DFT results

Q: What does GAM give for CsRbHOCl (P1, No. 1) (+1.5% biaxial strain in the (001) plane)?
A: The energy relative to the unstrained cell is 0.855 meV/atom and the mean in-plane stress, positive in tension is 0.512 GPa.

Q: What does PBEsol give for Nowotny–Juza lithium zinc nitride (-0.5% uniaxial strain along [111]) (remark: without LO-TO splitting)?
A: The top optical phonon is 488 cm⁻¹.

Q: What does LMBJ give for ZrGeO4 (Cmmm)?
A: The hole mass (harmonic mean over directions) is 2.133 m_e.

Q: What does GFN1-xTB (tight binding) give for 3R-MoS2 (R3m) (-2% uniaxial strain along [1-100]) (remark: doubtful: it relaxed to a cell whose proportions differ from the given one's by over 8%)?
A: The volume is 17.6 Å³ per atom.
Measurements on unstrained MoS2 (R3m) find a volume of 17.61 Å³/atom (diffraction).

Task: estimate the PBEsol result for GaIn2Sb3 (P3m1, No. 156).
Answer: density 5.637 g/cm³, mean distance to the nearest neighbour 2.735 Å, lattice constant a 4.516 Å, lattice constant c 11.08 Å and mean distance from the In site to its 4 nearest neighbours 2.799 Å

Task: estimate the r2SCAN-L result for Ni3In (Pm-3m, No. 221) (+2% uniaxial strain along [110], other dimensions held).
Answer: density of states within about 0.2 eV of the Fermi level 0.828 states/eV per atom, mean Fermi velocity 2.646 10⁵ m/s, spin polarisation near the Fermi level -63.08 % and largest spin moment on one atom 0.306 μB

Q: What does PBEsol give for Mg2PbS3 (P-3m1, No. 164)?
A: The mean electron mass is 0.37 electron masses.

Q: What does HSE06+D3(BJ) give for SiSTe (R-3m, No. 166) (+1.5% biaxial strain in the (0001) plane) (remark: without LO-TO splitting)?
A: The top optical phonon is 440 cm⁻¹.

Q: What does optB86b-vdW give for full-Heusler MnRh2Ge (remark: doubtful: it includes the strain energy of another functional's geometry)?
A: The energy of formation is -0.39 eV per atom.

Task: estimate the HSE06 result for Zr5Co (P4/mmm, No. 123) (+3% shear strain between [100] and [001]).
Answer: theoretical band gap 0.00 eV

Q: What does PBEsol give for La5Ag (P4/mmm, No. 123) (+3% biaxial strain in the (110) plane)?
A: The density of states within about 0.2 eV of the Fermi level is 1.469 states/eV per atom, the energy relative to the unstrained cell is 8.419 meV/atom and the mean in-plane stress, positive in tension is 1.320 GPa.

Q: What does HSE06 give for Co4SiGe (Imma, No. 74)?
A: The density of states within about 0.4 eV of the Fermi level is 0.271 states/eV per atom, the spin polarisation near the Fermi level is 18.97 % and the largest spin moment on one atom is 2.054 μB.

Q: What does PBEsol+DMFT give for TaNbSi2C4 (P3m1, No. 156)?
A: The theoretical band gap is 0.00 eV.

Task: estimate the PBEsol result for BaSrTiSe4 (P2_1/m, No. 11).
Answer: bulk modulus 32 GPa

Task: estimate the PBEsol result for KHBr2 (R-3m, No. 166) (-2.4% uniaxial strain along [1-100]).
Answer: theoretical band gap 4.58 eV

Q: What does r2SCAN give for V3Cr2W7 (Immm, No. 71) (+2.4% biaxial strain in the (100) plane) (remark: without LO-TO splitting)?
A: The top optical phonon is 308 cm⁻¹.

Q: What does TM give for MgZn2Hg2Te5 (Imm2, No. 44)?
A: The mean electron mass is 0.07 electron masses.

Task: estimate the PBEsol result for PtAu (R-3m, No. 166) (on the lattice of PtPd).
Answer: lowest optical phonon at the zone centre (negative if imaginary) 87.44 cm⁻¹

Q: What does PBEsol give for Ca2La2Zn (Cmcm)?
A: The energy of formation is -0.03 eV per atom.

Task: estimate the r2SCAN+rVV10 result for C15 Laves phase BaPt2.
Answer: energy of formation -0.86 eV per atom

Task: estimate the PET-OMat-S (machine-learned potential) result for RhSc2AlS6 (R-3, No. 148).
Answer: energy of formation -1.24 eV per atom

Task: estimate the r2SCAN+rVV10 result for AgInSe2 (silver indium selenide) (R-3m, No. 166) (+0.75% uniaxial strain along [1-100]).
Answer: volume 22.2 Å³ per atom
Experiment gives unstrained AgInSe2 (I-42d) a volume of 27.00 Å³/atom (diffraction).

Q: What does vdW-DF-cx give for TaPtSe3Te (Cm, No. 8) (-3.6% biaxial strain in the (100) plane, other dimensions held) (remark: doubtful: the average over energy may be far from the value at the Fermi level itself, and can even change the other way)?
A: The density of states within about 0.2 eV of the Fermi level is 0.551 states/eV per atom.

Task: estimate the HSE06 result for Ag3CuCl4 (I-42m, No. 121) (remark: without LO-TO splitting).
Answer: top optical phonon 214 cm⁻¹